According to DFT (r2SCAN), AlGaSSeTe (space group Pc, monoclinic) has a lattice constant a of 8.147 angstrom, a lattice parameter b of 9.779 angstrom, a c of 7.266 angstrom, a volumetric mass density of 3.861 g/cc, a mean nearest-neighbour distance of 2.379 angstrom and an angle between the a and c axes of the conventional cell of 94.73 deg. According to PET-OMAD-S (machine-learned potential), Ge2MoZr2 (space group P4/mbm, tetragonal) has a Hill shear modulus of 96.67 GPa, a Young's modulus E in the Hill approximation of 240.1 GPa, an elastic modulus C11 of 277.5 GPa, an elastic modulus C12 of 125.6 GPa, an elastic modulus C13 of 87.84 GPa and an elastic modulus C33 of 245.4 GPa. At the PBEsol+DMFT level, LaMnRh2Y (space group Imm2, orthorhombic) shows a maximum dynamically screened moment of a d shell in the paramagnetic state of 3.837 Bohr magnetons and a largest instantaneous d-shell magnetic moment of 3.945 Bohr magnetons. According to PET-OMat-S (machine-learned potential), Ag2CuSnTe4 (space group Ama2) has a bulk modulus B_0 of 41 GPa. At the DFT (LDA) level, Ir7Sn (space group Fm-3m) (on the lattice of Pt7Sn) shows a density of states N(E) averaged over approximately E_F ± 0.2 eV of 0.936 states/eV per atom. At the DFT (r2SCAN) level, Hf2Ir3Ru3Sc3Zr (space group Imm2, orthorhombic) ((010) biaxial strain, ε_∥ = -2.25%, ε_⊥ = 0) shows a mean nearest-neighbour distance of 2.731 angstrom, a minimum first-shell distance around Sc of 2.728 angstrom and a maximum first-shell Sc–neighbour separation r_max of 2.785 angstrom. At the SevenNet-l3i5+D3(BJ) (machine-learned potential) level, O6Pb2SnZr (space group Pmm2, orthorhombic) (+2% isotropic strain within the (001) plane) shows a V/N of 14.8 Å3/atom. At the PBEsol+SOC level, uranium monoarsenide (space group P63/mmc, hexagonal) shows a net magnetization of 1.18 μB per atom. According to PBEsol+DMFT, CoNi3 (space group I4/mmm) has a maximum dynamically screened moment of a d shell in the paramagnetic state of 1.260 Bohr magnetons, a largest instantaneous d-shell magnetic moment of 1.741 Bohr magnetons and a quasiparticle mass enhancement factor m*/m_b of 2.587. At the hybrid DFT (HSE06) level, W2GaC (space group R-3m) (remark: doubtful: the cell is unstable against strain in DFT) shows an elastic modulus C11 of 167.2 GPa, an elastic modulus C12 of 230.1 GPa, an elastic modulus C13 of 202.3 GPa, an elastic modulus C33 of 406.6 GPa and an elastic modulus C44 of -187.3 GPa. According to r2SCAN+D3(BJ), C4H4N2O3 (space group P-1) (at 6 GPa) has a V/N of 7.4 Å3/atom. Experimentally, C4H4N2O3 (P-1) at ambient pressure has a volume of 9.08 Å³/atom (150 K, diffraction). According to TM, Pb2ScBiO6 (space group Fm-3m) (remark: doubtful) has a hole effective mass (harmonic mean over directions) of 1.592 m_0. According to BEEF-vdW, HfO8P2Sr (space group P-3m1, trigonal) has an electron effective mass m* of 0.77 m_0. According to hybrid DFT (HSE06), As4Ca3Hg2 (space group C2/m, monoclinic) (with the lattice vectors of Ca3Zn2As4) has a calculated energy band gap of 0.00 eV. At the DFT (PBEsol) level, Br6CaCr (space group R-3, rhombohedral) shows a V/N of 27.2 Å3/atom. According to MACE-MPA-0 (machine-learned potential), As3BiLa4Mg4O2 (space group Amm2, orthorhombic) has a frequency of the lowest Γ-point optical mode (negative values denote imaginary frequencies) of -33.79 cm^-1. According to DFT (PBEsol), alpha′-Ag3In (uniaxial strain ε = -1.2% along [110]) has a density of states N(E) averaged over approximately E_F ± 0.2 eV of 0.286 states/eV per atom, an average electron speed at the Fermi level of 12.47 10⁵ m/s, an E_strain of 0.853 meV atom⁻¹ and an axial stress under uniaxial loading (tensile positive) of -1.047 GPa. At the SevenNet-0+D3(BJ) (machine-learned potential) level, iodotrifluoromethane (space group Cmc21, orthorhombic) ((010) biaxial strain, ε_∥ = +1.5%, ε_⊥ = 0) shows an E_strain of 0.424 meV atom⁻¹ and a mean in-plane stress σ_∥ (positive = tensile) of 0.218 GPa. According to DFT (PBEsol), Fe5Si7 (space group I4mm, tetragonal) (-3% isotropic strain within the (001) plane) has a V/N of 12.1 Å3/atom. At the DFT (PBEsol) level, AsGa3N2 (space group I-4m2, tetragonal) shows a calculated energy band gap of 0.00 eV. According to TPSS, AuTi2V (space group Ama2, orthorhombic) has a calculated energy band gap of 0.00 eV. At the DFT (r2SCAN) level, MoO8RuW (space group Cm, monoclinic) ((100) biaxial strain, ε_∥ = +1.5%, ε_⊥ = 0) shows a density of states N(E) averaged over approximately E_F ± 0.4 eV of 0.210 states/eV per atom. According to PBEsol+DMFT, Fe3Ir13 (space group Amm2, orthorhombic) has a calculated energy band gap of 0.00 eV. According to MS-B86bl, LaYGeN2O2 (space group P3m1) has a formation energy from the elements of -1.68 eV/atom. According to DFT (r2SCAN), Co4Mn3Pb (space group P4/mmm, tetragonal) has a net magnetization of 1.77 μB per atom. At the PET-OMAD-S (machine-learned potential) level, V4RhPt (space group F-43m) (+1.2% biaxial strain in the (001) plane) shows an E_strain of 3.713 meV atom⁻¹ and a mean in-plane stress σ_∥ (positive = tensile) of 3.721 GPa. At the DFT (r2SCAN) level, CsRbMnCl4Br2 (space group I-4m2) shows an electron effective mass m* of 0.82 m_0. According to OFR2, CoPdRhZr (space group Pmmm, orthorhombic) has a density of states N(E) averaged over approximately E_F ± 0.2 eV of 0.665 states/eV per atom, an average electron speed at the Fermi level of 3.617 10⁵ m/s, a spin polarization near the Fermi level of -60.26 % and a maximum local spin moment of 1.493 Bohr magnetons. According to hybrid DFT (HSE06), ThCu2Sb2 (space group P-3m1) (+2.25% biaxial strain in the (0001) plane, other dimensions held) has a density of states N(E) averaged over approximately E_F ± 0.2 eV of 0.064 states/eV per atom. At the PET-MAD-S 1.6 (machine-learned potential) level, Cd3S4SeZn2 (space group Imm2, orthorhombic) shows a frequency of the lowest Γ-point optical mode (negative values denote imaginary frequencies) of -128.3 cm^-1. According to rev-vdW-DF2, BaLi4P2 (space group Cmmm, orthorhombic) has a density of states N(E) averaged over approximately E_F ± 0.2 eV of 0.157 states/eV per atom. According to MACE-MPA-0 (machine-learned potential), Al4In2NdY (space group P4/mmm, tetragonal) has an elastic modulus C44 of 52.16 GPa, a ν_VRH of 0.214, a polycrystalline longitudinal sound velocity of 4.718 km s⁻¹, a polycrystalline shear wave velocity of 2.848 km s⁻¹ and a Debye temperature from elastic constants of 334.8 K.